Within rigid-ion Morse (force field), ordered Ba$_{0.5}$Ca$_{0.5}$TiO$_3$ (space group P4/mmm) is found to have a mean atomic volume of 12 Å^3/atom.
Within PBE+D3(BJ), MoReS4 (space group Cm) (+0.5% biaxial strain in the (100) plane) is found to have a mean atomic volume of 17 Å^3/atom.
TaW2MoS8 (space group Pmm2) was studied in GFN1-xTB (tight binding), where its mean atomic volume equals 17 Å^3/atom.
Within GFN1-xTB (tight binding), fluorite-type CoSi$_2$ (space group Fm-3m) is found to have a mean atomic volume of 14 Å^3/atom. Experimentally, it has a volume of 12.87 Å³/atom (diffraction).
HfVSe$_4$ (space group P4/mmm) was studied in DFT (PBE), where its mean atomic volume equals 22 Å^3/atom.
Within revPBE, LaH3 (space group Fm-3m) (-1% uniaxial strain along [110]) is found to have a mean atomic volume of 11 Å^3/atom.
In4PAs2Sb (space group Amm2) (-1.6% uniaxial strain along [010]) was studied in DFT (PBE), where its mean atomic volume equals 30 Å^3/atom.
HgAsSe$_2$ (space group R-3m) was studied in DFT (PBE), where its mean atomic volume equals 24 Å^3/atom.
Within SevenNet-0 (machine-learned potential), Cs$_3$NbO$_8$ (space group I-42m) is found to have a mean atomic volume of 20 Å^3/atom.
VFeC (space group P3m1) (+0.8% uniaxial strain along [0001]) was studied in DFT (PBEsol), where its mean atomic volume equals 10 Å^3/atom.
diamond cubic Si (space group Fd-3m) was studied in WC, where its mean atomic volume equals 20 Å^3/atom. In the lab, it shows a volume of 20.02 Å³/atom (300 K, diffraction).
Within DFT (PBEsol), SnHfO$_2$S (space group P4/mmm) is found to have a mean atomic volume of 17 Å^3/atom.
ordered Sb$_2$Se$_{1.5}$S$_{1.5}$ (space group Pmn2$_1$) was studied in DFT (LDA), where its mean atomic volume equals 25 Å^3/atom.
Within DFT (PBE), Cu2InGaO4 (space group Pmma) (+3% uniaxial strain along [001]) is found to have a mean atomic volume of 13 Å^3/atom.
D0a MoNi$_3$ was studied in DFT (PBEsol), where its mean atomic volume equals 11 Å^3/atom. In the lab, it shows a volume of 11.90 Å³/atom (diffraction).
Within DFT (PBEsol), Be$_3$Al (space group P-6m2) is found to have a mean atomic volume of 11 Å^3/atom.
Within PET-OMat-S (machine-learned potential), Ba$_2$TiSnO$_6$ (space group Pmm2) (+1.5% axial strain in the [001] direction) is found to have a mean atomic volume of 14 Å^3/atom.
Within MEAM (force field), FeCoNi (space group Imm2) (+1% axial strain in the [100] direction) is found to have a mean atomic volume of 11 Å^3/atom.
Within DFT (PBEsol), Co$_3$PtSi$_4$ (space group R3) is found to have a mean atomic volume of 11 Å^3/atom.
Within MACE-MPA-0 (machine-learned potential), CuAuO$_2$ (space group P-3m1) is found to have a mean atomic volume of 12 Å^3/atom.
Within DFT (PBEsol), In5GaN6 (space group P3m1) (-3% biaxial strain in the (0001) plane) is found to have a mean atomic volume of 14 Å^3/atom.
SnPbS$_2$ (space group R-3m) was studied in DFT (LDA), where its mean atomic volume equals 24 Å^3/atom.
Within MACE-MPA-0 (machine-learned potential), Pd$_3$Co$_3$GeSi$_2$ (space group P-6) is found to have a mean atomic volume of 13 Å^3/atom.
YPb$_2$TaO$_6$ (space group P4/mmm) (at 12 gigapascals) was studied in DFT (PBE), where its mean atomic volume equals 14 Å^3/atom.